r²SCAN predicts that tetragonal CaPd2As2 (calcium palladium arsenide) (space group I4/mmm) (+3% isotropic strain within the (001) plane) (remark: without LO-TO splitting) has a highest phonon wavenumber at q = 0 (without LO–TO splitting) of 226 1/cm.
GGA-PBEsol predicts that orthorhombic Ti2HfSiO8 (space group Pmm2) (fixed HfTi2GeO8 cell) (remark: without LO-TO splitting) has a highest phonon wavenumber at q = 0 (without LO–TO splitting) of 799 1/cm.
r²SCAN predicts that orthorhombic intermetallic AgAl (space group Pmmn) (remark: without LO-TO splitting) has a highest phonon wavenumber at q = 0 (without LO–TO splitting) of 295 1/cm.
PBE+D4 gives epsilon-GaTe (space group P-6m2) (remark: without LO-TO splitting) a highest phonon wavenumber at q = 0 (without LO–TO splitting) of 328 1/cm. In the lab, GaTe (monoclinic layered, C2/m) shows a highest zone-centre phonon of 283 cm⁻¹ (single crystal, 300 K, micro-Raman).
GGA-PBEsol predicts that tetragonal ZrOS (space group I-4m2) (remark: without LO-TO splitting) has a highest phonon wavenumber at q = 0 (without LO–TO splitting) of 501 1/cm.
DFT-LDA predicts that a sheet of CdSe (remark: without LO-TO splitting) has a highest phonon wavenumber at q = 0 (without LO–TO splitting) of 219 1/cm.
r²SCAN+rVV10 gives monoclinic HfSSe (space group P2_1/m) (uniaxial [001] strain of +1.6%, laterally clamped) (remark: without LO-TO splitting) a highest phonon wavenumber at q = 0 (without LO–TO splitting) of 310 1/cm.
PET-OMAD-S (machine-learned potential) predicts that trigonal intermetallic WMo2 (space group P-3m1) (remark: without LO-TO splitting) has a highest phonon wavenumber at q = 0 (without LO–TO splitting) of 232 1/cm.
MACE-MPA-0 (machine-learned potential) gives HfV (space group P-6m2) (remark: without LO-TO splitting) a highest phonon wavenumber at q = 0 (without LO–TO splitting) of 96 1/cm.
GGA-PBEsol predicts that CSi3 (space group P3m1) (remark: without LO-TO splitting) has a highest phonon wavenumber at q = 0 (without LO–TO splitting) of 705 1/cm.
GGA-PBEsol gives Ce3SnO8 (space group C2/m) (remark: without LO-TO splitting) a highest phonon wavenumber at q = 0 (without LO–TO splitting) of 553 1/cm.
optB86b-vdW predicts that cubic intermetallic HfZn (space group Pm-3m) (remark: without LO-TO splitting) has a highest phonon wavenumber at q = 0 (without LO–TO splitting) of 165 1/cm.
rigid-ion Morse (force field) gives orthorhombic BaSiO3 (space group Amm2) (remark: without LO-TO splitting) a highest phonon wavenumber at q = 0 (without LO–TO splitting) of 853 1/cm.
PET-MAD-S 1.6 (machine-learned potential) predicts that trigonal Al2AsBi (space group P3m1) (remark: without LO-TO splitting) has a highest phonon wavenumber at q = 0 (without LO–TO splitting) of 347 1/cm.
PET-OMat-S (machine-learned potential) predicts that Mg2PdAg (space group P4/mmm) (remark: without LO-TO splitting) has a highest phonon wavenumber at q = 0 (without LO–TO splitting) of 268 1/cm.
PET-OMat-S (machine-learned potential) gives orthorhombic intermetallic Fe2PtPd2Ni3 (space group Pmm2) (remark: without LO-TO splitting) a highest phonon wavenumber at q = 0 (without LO–TO splitting) of 250 1/cm.